hcp Cd
functional: PBE
volume: 22.0 Å³/atom
expt.: volume 21.59 Å³/atom (diffraction)

RuNi [R-3m, No. 166]
functional: PBE
volume: 12.5 Å³/atom

Na2BrF [P4/mmm]
functional: PET-OMAD-S (machine-learned potential)
volume: 20.7 Å³/atom

rhombohedral LaGaO<sub>3</sub> [R-3c, No. 167]
functional: MACE-MPA-0 (machine-learned potential)
volume: 12.1 Å³/atom
expt.: volume 11.91 Å³/atom (diffraction)

HfMoN<sub>2</sub> [P-6m2, No. 187]
functional: PBE
volume: 10.9 Å³/atom

ordered GaSb<sub>0.5</sub>P<sub>1.5</sub> [I-4m2, No. 119]
functional: PET-OMat-S (machine-learned potential)
volume: 23.9 Å³/atom

body-centered cubic Li, at 0.5 GPa
functional: PBE
volume: 19.6 Å³/atom
expt.: Li (Im-3m) at ambient pressure: volume 21.63 Å³/atom (293 K, diffraction)

AlN, -1.2% biaxial strain in the (0001) plane
functional: r2SCAN+D4
volume: 10.1 Å³/atom
expt.: unstrained AlN (P63mc): volume 10.43 Å³/atom (diffraction)

rhombohedral Bi
functional: RPBE
volume: 38.9 Å³/atom
expt.: volume 35.07 Å³/atom (78 K, diffraction)

Lu [P6<sub>3</sub>/mmc, No. 194], at 0.5 GPa
functional: PBE
volume: 28.8 Å³/atom
expt.: Lu (P63/mmc) at ambient pressure: volume 29.69 Å³/atom (diffraction)

cubic Mg<sub>2</sub>Si, +1% biaxial strain in the (110) plane
functional: PBEsol
volume: 21.4 Å³/atom
expt.: unstrained Mg2Si (Fm-3m): volume 21.34 Å³/atom (diffraction)

cubic AlP, +1.2% biaxial strain in the (001) plane
functional: GFN1-xTB (tight binding)
volume: 21.8 Å³/atom

Ca3NSb [Pm-3m], +1.2% uniaxial strain along [001]
functional: PBEsol
volume: 22.3 Å³/atom
expt.: unstrained Ca3NSb (Pm-3m): volume 22.87 Å³/atom (diffraction)

BeTiSi [P63/mmc]
functional: PET-OMAD-S (machine-learned potential)
volume: 12.3 Å³/atom

zinc-blende HgSe, at 2 GPa
functional: AM05
volume: 28.0 Å³/atom
expt.: HgSe (F-43m) at ambient pressure: volume 27.98 Å³/atom (diffraction)

Cs2GeH6 [Fm-3m]
functional: PET-MAD-S 1.6+D3(BJ) (machine-learned potential)
volume: 17.5 Å³/atom

L12 Ag<sub>3</sub>Au
functional: LDA
volume: 16.2 Å³/atom

zinc-blende ZnS [F-43m], -3% uniaxial strain along [001]
functional: LDA
volume: 18.3 Å³/atom
expt.: unstrained ZnS (F-43m): volume 19.78 Å³/atom (diffraction)

wurtzite Si<sub>0.5</sub>Ge<sub>0.5</sub>
functional: SevenNet-l3i5 (machine-learned potential)
volume: 21.9 Å³/atom

fluorite CeO<sub>2</sub>, -0.75% biaxial strain in the (001) plane
functional: r2SCAN
volume: 13.2 Å³/atom
expt.: unstrained CeO2 (Fm-3m): volume 13.18 Å³/atom (298 K, diffraction)

SrAl2Ge2 [P-3m1]
functional: PET-MAD-S 1.6 (machine-learned potential)
volume: 23.2 Å³/atom

hexagonal Li<sub>3</sub>P [P6<sub>3</sub>/mmc, No. 194], +0.5% biaxial strain in the (11-20) plane
functional: PET-OMat-S (machine-learned potential)
volume: 14.7 Å³/atom
expt.: unstrained Li3P (P63/mmc): volume 14.63 Å³/atom (167 K, diffraction)

InAl2As2Sb [I-4m2]
functional: PET-OMAD-S+D3(BJ) (machine-learned potential)
volume: 25.8 Å³/atom

ordered ZnS<sub>0.5</sub>Se<sub>0.5</sub> [P3m1, No. 156], -1.5% biaxial strain in the (0001) plane
functional: MACE-MPA-0 (machine-learned potential)
volume: 21.5 Å³/atom